Calculated properties

formula, symmetry, case, theory, remark, result, experimental value
In3BN2As2, Cm, -, SevenNet-l3i5 (machine-learned potential), -, lowest Γ-point phonon frequency excluding acoustic modes (imaginary reported as negative) 35.63 cm⁻¹, -
Mg5ZnSTe5, P3m1, -, PET-OMat-S+D3(BJ) (machine-learned potential), -, lowest Γ-point phonon frequency excluding acoustic modes (imaginary reported as negative) 21.21 cm⁻¹, -
Fe3Pd3Mn2, Pmmm, "+1.6% biaxial strain in the (001) plane, other dimensions held", r2SCAN, not the ground state, calculated E_gap 0.00 eV, -
PbSn2ZnS4, P2/m, -, PET-OMAD-S (machine-learned potential), -, G_Hill 21.78 GPa; Hill Young's modulus EH 58.51 GPa; Poisson's ratio (Voigt–Reuss–Hill average) 0.343; vL (polycrystal) 3.900 km/s; vt (polycrystal) 1.906 km/s; elastic-constant Debye temperature TD 227.2 K, -
La2Ni4AuSi3, P-4m2, -, r2SCAN, -, average volume per atom 16.7 A^3/atom, -
Hf2PtGe, P21/m, "+1.5% biaxial strain in the (001) plane, other dimensions held", r2SCAN, -, mean density of states in a window of roughly ±0.2 eV centred on EF 0.566 states/eV per atom; elastic strain energy 9.785 meV per atom; average in-plane stress (tensile positive) 5.280 GPa, -
Be2SnPbP4, I-4, -, PET-OMAD-S (machine-learned potential), -, K0 72 GPa, -
MgScRhPt, F-43m, -, LAK, -, average volume per atom 16.6 A^3/atom, -
Nb7Ge, I4/mmm, -, AM05, -, mean density of states in a window of roughly ±0.2 eV centred on EF 1.150 states/eV per atom, -
NbSe2Cl2, -, "sheet, -2% uniaxial strain in its plane, at right angles to a shortest lattice vector", HSE12, -, calculated lowest direct bandgap 2.544 eV, -
MgCo4Ga3, P4/mmm, -, HSE06, -, K0 178 GPa, -
Mg2Pt9Pd, P4/mmm, -, r2SCAN, -, K0 221 GPa, -
Ni3In2Bi, P6/mmm, P6/mmm order with 33% unlike pairs, LDA, doubtful: it includes the strain energy of another functional's geometry, energy per atom referenced to the P-6m2 atomic arrangement 23.51 meV per atom, -
W2Sn3S6Se4, P3m1, -, TM, doubtful: it includes the strain energy of another functional's geometry, formation enthalpy -0.41 eV atom⁻¹, -
aluminum, Im-3m, at 2.5 GPa, r2SCAN, -, lattice constant a 3.154 Å; calculated density 2.856 g/cc; mean distance to the closest neighbouring atom 2.732 Å; minimum first-shell coordination distance d_min of Al 2.732 Å; maximum distance from Al to its first-shell neighbors 2.732 Å; ΔV/V -2.822 %, "Al (Fm-3m) at ambient pressure: density = 2.699 g/cm³ (298 K, hard drawn)"
lanthanum chloride, P63/mmc, -, HSE06, -, average volume per atom 24.4 A^3/atom, -
CuCr2Se4, Fd-3m, -, PET-OMat-S (machine-learned potential), -, average volume per atom 20.1 A^3/atom, "volume = 19.72 Å³/atom (293 K, diffraction)"
Nb2WSi3C6, P3m1, +2% uniaxial strain along [1-100], HSE06, -, calculated E_gap 0.00 eV, -
Zr3PtNiCuAl3, P-6, -, WC, -, calculated E_gap 0.00 eV, -
Lu2ZnNi2, Immm, -4.5% uniaxial strain along [100], HSE06, -, calculated E_gap 0.00 eV, -
InGeBi, Cm, -, HISS, -, average volume per atom 26.2 A^3/atom, -
Ni9GeSb2, P4/mmm, -1% uniaxial strain along [001], r2SCAN, -, average volume per atom 12.0 A^3/atom, -
Ru4AuGa5, P4/mmm, -, PET-MAD-S 1.6 (machine-learned potential), -, K0 167 GPa, -
OsSn2, I4/mcm, -3% uniaxial strain along [100], OFR2, -, calculated E_gap 0.00 eV, -